How well do first-principles methods describe FeF2 (P42/mnm)?

Formation energy
- lab: -711.3 kJ/mol, or -2.457 eV/atom (formation enthalpy, 298 K)
- lab: -706 kJ/mol, or -2.44 eV/atom (formation enthalpy, 298 K)
- lab: -702.9 kJ/mol, or -2.4284 eV/atom (formation enthalpy, 298 K)
- lab: -168 kcal/mol, or -2.43 eV/atom (formation enthalpy, rutile)
- calculated, HSEsol: -2.557 eV/atom

Lattice constant a
- lab: 4.7 Å (rutile)
- lab: 4.694 Å
- lab: 4.679 Å (rutile)
- calculated, PBEsol: 4.638 Å

Debye temperature
- lab: 298 K (powder, bulk sample, from Mössbauer data, Mössbauer spectroscopy)
- calculated, SevenNet-l3i5 (machine-learned potential): 353.3 K
- calculated, r²SCAN: 414.7 K
- calculated, PET-OMat-S (machine-learned potential): 408.5 K
- calculated, PBEsol: 405.2 K

Density
- lab: 4.28 g/cm³ (rutile)
- calculated, PBEsol: 4.389 g/cm³
- calculated, HSEsol: 4.38 g/cm³